compound & space group & system & measured & functional & remark & V/N [Å³/atom] \\
\hline
Mg4Hg2Se2TeS3 & C2 & - & - & SevenNet-0 (machine-learned potential) & - & 27.3 \\
ZrAgGa$_2$ & No. 123 & pressurized to 6 GPa & - & HSE06 & - & 16.8 \\
Ru$_5$Ge & No. 10 & - & - & PBEsol & doubtful: it relaxed to a cell whose proportions differ from the given one's by over 8% & 13.6 \\
CSbO$_3$ & No. 166 & - & - & MACE-MPA-0+D3(BJ) (machine-learned potential) & - & 13.9 \\
InAl3Ga2N6 & Cm & +1.5% biaxial strain in the (001) plane & - & PET-OMAD-S+D3(BJ) (machine-learned potential) & - & 11.5 \\
SrAgPd$_2$Ga & No. 119 & - & - & vdW-DF3-opt2 & - & 20.8 \\
AuPt & Pmmn & - & - & PBEsol & - & 16.0 \\
CdPbBr6 & R-3 & - & - & SevenNet-l3i5 (machine-learned potential) & - & 32.2 \\
DyTi2Co2 & I4/mmm & - & - & SevenNet-0 (machine-learned potential) & doubtful: it relaxed to a cell whose proportions differ from the given one's by over 8% & 16.8 \\
Pt3Au2Cu & P-3m1 & - & - & r²SCAN+rVV10 & - & 15.2 \\
Sn3TeSe5 & R3 & - & - & LDA & - & 25.7 \\
AlBNP & No. 156 & - & - & r2SCAN & - & 11.4 \\
Cu$_3$AsS$_4$ & No. 215 & pressurized to 0.5 GPa & Cu3AsS4 (Pmn21) at ambient pressure: volume 18.37 Å³/atom (diffraction) & SevenNet-0 (machine-learned potential) & - & 18.4 \\
SrAg2O2 & P-3m1 & - & - & SevenNet-0 (machine-learned potential) & - & 17.0 \\
monoclinic silicon monoarsenide & - & pressurized to 1.5 GPa & - & SCAN+rVV10 & - & 21.6 \\
Rh$_2$FeAl & No. 123 & - & - & PBEsol & - & 13.1 \\
RbPtO6I & P312 & +0.8% biaxial strain in the (11-20) plane & - & PBEsol & - & 16.7 \\
PdPtF$_6$ & No. 148 & +0.5% uniaxial deformation along [0001] & unstrained PdPtF6 (R-3): volume 13.11 Å³/atom (diffraction) & MACE-MPA-0 (machine-learned potential) & - & 14.6 \\
InGa$_5$As$_6$ & No. 157 & +1.5% uniaxial deformation along [11-20] & - & HSE06 & - & 24.0 \\
Ca3Cd6BiSb2 & C2/m & - & - & PBEsol & - & 24.5 \\
LuIr & No. 194 & +1.2% uniaxial deformation along [0001] & unstrained LuIr (Pm-3m): volume 18.46 Å³/atom (diffraction) & N12 & - & 21.3 \\
Zr$_2$Pd & No. 69 & - & Zr2Pd (I4/mmm): volume 19.87 Å³/atom (diffraction) & optB88-vdW & - & 20.1 \\
iron disilicide & No. 69 & - & FeSi2 (P4/mmm): volume 12.47 Å³/atom (diffraction) & SevenNet-l3i5 (machine-learned potential) & - & 11.9 \\
AgC$_2$Se$_2$O$_6$F$_6$ & No. 2 & - & - & r²SCAN+D3(BJ) & - & 14.9 \\
K$_3$O$_4$F & No. 139 & - & - & r2SCAN & - & 17.2 \\
RhPt$_2$Sn$_2$ & No. 164 & - & - & HSE06 & - & 19.0 \\
NbNiGa & No. 216 & - & - & SevenNet-l3i5 (machine-learned potential) & - & 15.8 \\
magnesium molybdate & No. 88 & - & MgMoO4 (C2/m): volume 13.23 Å³/atom (293 K, diffraction) & PBEsol & - & 10.8 \\
InSbO3 & R3m & at 1.5 GPa & - & r2SCAN & - & 15.5 \\
Pt$_5$Ga & No. 189 & - & - & optB86b-vdW & - & 15.3 \\
NaAgO$_2$ & No. 15 & - & - & r²SCAN+D4 & - & 14.5 \\
HfNb$_5$Pd$_2$ & No. 71 & (100) biaxial strain, ε = -1% & - & r2SCAN & - & 17.5 \\